C2H5ClN6PbS (P21/c): theory against experiment

Volume. Calculations give 11.98 Å³/atom with r2SCAN+rVV10. In the lab it is 12.27 Å³/atom (296 K, diffraction).